Computed values

AM05 run on vanadium aluminum gallium oxide (V2AlGaO6) (R3) (remark: doubtful) finished: density of states within about 0.4 eV of the Fermi level = 0.402 states/eV per atom, spin polarisation near the Fermi level = 91.12 %
DFT (LDA) run on Al3 As1 P2 (Imm2), (100) facet, 7.8-Å-thick slab finished: mean distance to the nearest neighbour = 2.341 Å, distance between the film's outermost nuclei = 6.436 Å, shortest distance between two atoms = 2.314 Å
DFT (LDA) run on Al7As4Sb3 (R3m), Te substituting for Sb (site 1 of 3), 1 in 9 finished: calculated gap between filled and empty levels = 0.000 eV
DFT-PBEsol run on MnCu intermetallic (R-3m) (remark: not the ground state) finished: density of states within about 0.2 eV of the Fermi level = 1.064 states/eV per atom, mean Fermi velocity = 3.164 10⁵ m/s, spin polarisation near the Fermi level = -23.46 %, largest spin moment on one atom = 2.539 μB
HSE06@PBE run on Mo1 Se3 Te1 W1 (P3m1), neutral tellurium-on-selenium antisite (TeSe) (site 2 of 3), 24 atoms/cell finished: calculated widest gap near the Fermi level = 1.002 eV, calculated gap between filled and empty levels = 1.002 eV
PBE+D3(BJ) run on vanadium tin sulfide (VSnS4) (P2/m) finished: largest spin moment on one atom = 0.798 μB
DFT-PBEsol run on Pb2 Se1 Te1 (C2/m), (100) facet, 7.2-Å-thick slab finished: calculated band gap = 0.26 eV; vs experiment: bulk PbSe0.5Te0.5 (alloy, Fm-3m): band gap = 0.3 eV (300 K, optical gap)
Tersoff (force field) run on α-cristobalite silica (P4_12_12) finished: volume = 15.3 Å³/atom; vs experiment: volume = 14.11 Å³/atom (10 K, diffraction)
DFT-PBE run on titanium platinum germanide (TiPtGe) (R3m), neutral oxygen in an interstitial position (O(i)), (111) biaxial strain ε = -0.5%, 24-atom cell, relative to the pure elements (remark: doubtful: it includes the strain energy of another functional's geometry) finished: defect formation energy = 0.07 eV
GFN1-xTB (tight binding) run on W7Mo intermetallic (P-4m2) finished: volume = 17.8 Å³/atom
PBE+D3(BJ) run on Bi1 S3 Sb1 (Cm) finished: calculated band gap = 0.60 eV
DFT-r2SCAN run on V2AlC MAX phase (P63/mmc), Mo substituting for V, 1 in 16 finished: lattice constant a = 2.895 Å, lattice constant c = 13.14 Å, mean distance from the doped site to its 3 nearest neighbours = 2.090 Å, change in volume per atom = 0.873 %
DFT-PBE run on lead tin selenide (Pb4SnSe5) (R-3m), (010) facet, 8.6-Å-thick slab finished: calculated band gap = 0.82 eV
DFT-PBEsol run on ScTaO4 (Cmmm), W substituting for Ta, under -3% of biaxial strain in the (100) plane ({110} on the underlying tetragonal axes), 1 in 4 (remark: doubtful) finished: substitution energy = 3.10 eV
optB88-vdW run on 3C-silicon carbide, (110) facet, H-capped slab of thickness 6.2 Å (remark: doubtful: it includes the strain energy of another functional's geometry) finished: surface energy relative to the bulk and H2 molecules = 0.127 J/m²
DFT (LDA) run on calcium titanium ruthenium oxide (Ca2TiRuO6) (P4/mmm) finished: volume = 11.0 Å³/atom